Q: What does MACE-MPA-0 (machine-learned potential) give for Y6AsP4Bi (C2/m)?
A: The volume is 24.5 Å³/atom.

Q: What does rMS-RPBEl give for CoIrNi2Cu2 (C2/m, no. 12) (on the lattice of CoIrPt2Cu2)?
A: The density of states within about 0.2 eV of the Fermi level is 1.052 states/eV per atom, the spin polarisation near the Fermi level is -46.51 % and the largest spin moment on one atom is 2.091 μB.

Task: estimate the WC result for AuSi (P6_3/mmc, no. 194).
Answer: volume 18.0 Å³/atom

Task: estimate the rev-vdW-DF2 result for Pb3Sb2O8 (C2/m) (+1.5% biaxial strain in the (001) plane).
Answer: hole mass (harmonic mean over directions) 1.450 m_e, energy relative to the unstrained cell 1.222 meV/atom and mean in-plane stress, positive in tension 0.916 GPa

Q: What does optB88-vdW give for Bi2Sb2Te3 (R-3m, no. 166) (remark: doubtful: it includes the strain energy of another functional's geometry)?
A: The energy of formation is -0.09 eV/atom.

Q: What does r2SCAN meta-GGA give for Ni5GaP (P4/mmm, no. 123) (-2% biaxial strain in the (100) plane)?
A: The density of states within about 0.2 eV of the Fermi level is 0.167 states/eV per atom, the energy relative to the unstrained cell is 9.712 meV/atom and the mean in-plane stress, positive in tension is -7.121 GPa.

Q: What does PET-OMat-S (machine-learned potential) give for LaY2In3Se6 (C2/m) (C2/m order with 56% unlike pairs)?
A: The energy of formation is -1.34 eV/atom.

Q: What does HSE06 hybrid DFT give for Pb5SiO8 (P-1, no. 2)?
A: The calculated band gap is 3.30 eV.

In experiments on unstrained Bi (R-3m), the volume is 35.39 Å³/atom (diffraction).
Task: estimate the HSEsol result for Bi-IV (-2% uniaxial strain along [010]).
Answer: volume 30.3 Å³/atom

Task: estimate the AM05 result for AgMnZnAsTe4 (I-4, no. 82) (on the lattice of AgLiMnAsTe4).
Answer: largest spin moment on one atom 4.118 μB

Q: What does HSE06 hybrid DFT give for Rb3Cs3Cd6AsP5 (P31m, no. 157)?
A: The mean electron mass is 0.09 m_e.

Q: What does DFT (PBEsol) give for BaRhO6Br (P312, no. 149) (on the lattice of BaRhO6I)?
A: The shear modulus (Hill average) is 37.55 GPa, the Young's modulus (Hill average) is 95.54 GPa, the elastic constant C11 is 150.8 GPa, the elastic constant C12 is 57.14 GPa, the elastic constant C13 is 33.56 GPa and the elastic constant C33 is 99.16 GPa.

Q: What does DFT (PBEsol) give for NaYPo2 (R-3m, no. 166)?
A: The density is 6.685 g/cm³, the mean distance to the nearest neighbour is 3.175 Å, the lattice constant a is 4.457 Å, the lattice constant c is 22.95 Å and the mean distance from the Na site to its 6 nearest neighbours is 3.273 Å.

Task: estimate the r2SCAN meta-GGA result for NaLaNb2O6 (P4/mmm).
Answer: density of states within about 0.2 eV of the Fermi level 0.284 states/eV per atom

Q: What does r2SCAN+SOC give for BaLa2Ir (R-3m, no. 166) (+0.5% biaxial strain in the (0001) plane)?
A: The density of states within about 0.2 eV of the Fermi level is 0.890 states/eV per atom, the energy relative to the unstrained cell is 0.373 meV/atom and the mean in-plane stress, positive in tension is 0.298 GPa.

Task: estimate the MGGAC result for TaW4CrN6 (P-6m2, no. 187).
Answer: density of states within about 0.4 eV of the Fermi level 0.452 states/eV per atom, spin polarisation near the Fermi level 0.26 % and largest spin moment on one atom 3.370 μB